Simulation summary

ZnBeO2(110) in I-42d, t_film = 7.6 Å | HSE06@PBE | conduction band minimum below the vacuum level 3.33 eV
In2CuAgS4(100) in I-4, t_film = 5.6 Å | r²SCAN | conduction band minimum below the vacuum level 4.17 eV
ordered PbS0.5Se0.5(110) in P4/mmm, t_film = 9.2 Å | PBE | conduction band minimum below the vacuum level 3.68 eV
LiRbO(11-20) in P63/mmc, t_film = 3.4 Å | LDA | conduction band minimum below the vacuum level 1.15 eV
Sn2CGe(11-20) in R3m, t_film = 6.0 Å | RPBE | conduction band minimum below the vacuum level 4.07 eV
SnGeSb4Te8 in Cm, nanosheet, 1L nanosheet | HSE06@PBE (remark: doubtful) | conduction band minimum below the vacuum level 4.58 eV
TiZrN2O(010) in Cc, t_film = 10.8 Å | PBE | conduction band minimum below the vacuum level 4.11 eV
SrSO3(010) in P21/m, t_film = 15.7 Å | PBEsol | conduction band minimum below the vacuum level 1.95 eV
Cd2PCl(11-20) in P3m1, t_film = 8.6 Å | HSE03 | conduction band minimum below the vacuum level 4.14 eV
HfO2, (001)-oriented slab, around 8 angstroms thick, outermost oxygen swapped out for sulfur | PBE | conduction band minimum below the vacuum level 5.02 eV
2H-WSSe in P63mc, nanosheet, 2 ML | PBE+D3(BJ) (remark: doubtful) | conduction band minimum below the vacuum level 4.67 eV
InTe in R3m, nanosheet, 2 ML | PBE+D3(BJ) | conduction band minimum below the vacuum level 4.02 eV
HfSnS4 in C2/m, sheet, 2 layers | LDA | conduction band minimum below the vacuum level 6.53 eV
wurtzite Si0.5Ge0.5(10-10), 6.8 Å thick hydrogen-passivated film | PBE | conduction band minimum below the vacuum level 3.51 eV
Bi2Sb2SeTe2S3, nanosheet | r2SCAN+D3(BJ) (remark: doubtful) | conduction band minimum below the vacuum level 4.92 eV
β-TaNO(001) in P21/c, t_film = 7.7 Å | PBE | conduction band minimum below the vacuum level 4.96 eV
InGa2SbAs2 in P3m1, (11-20) surface, 10.7 Å film | r²SCAN | conduction band minimum below the vacuum level 4.05 eV
HfSSe in P3m1, nanosheet, 5 ML | LDA (remark: doubtful) | conduction band minimum below the vacuum level 5.47 eV
PtSSe in P21/m, nanosheet, 2 ML | r²SCAN | conduction band minimum below the vacuum level 4.67 eV
Zn3BeS3Se(11-20) in P3m1, t_film = 5.6 Å | PBE+D3(BJ) | conduction band minimum below the vacuum level 3.38 eV
alpha-quartz GeO2 in P3221, (0001) surface, 7.5 Å film | PBE+D3(BJ) | conduction band minimum below the vacuum level 5.02 eV
SnGeSTe in R3m, (11-20) surface, 4.2 Å film | PBE | conduction band minimum below the vacuum level 3.76 eV
β-InSe, nanosheet, 2 ML | PBE+D3(BJ) | conduction band minimum below the vacuum level 4.58 eV; vs experiment: InSe (layered, R3m): electron affinity 4.45 eV (few layers)
SiO2(100) in P21, t_film = 4.4 Å | revTPSS | conduction band minimum below the vacuum level 2.56 eV; vs experiment: SiO2 (phase not stated): electron affinity 0.9 eV